Computed values

compound; space group; theory; volume [Å³/atom]; lab value
rhombohedral BaBiO₃; R3̄, rhombohedral; LDA; 16.1; volume 16.52 Å³/atom (diffraction)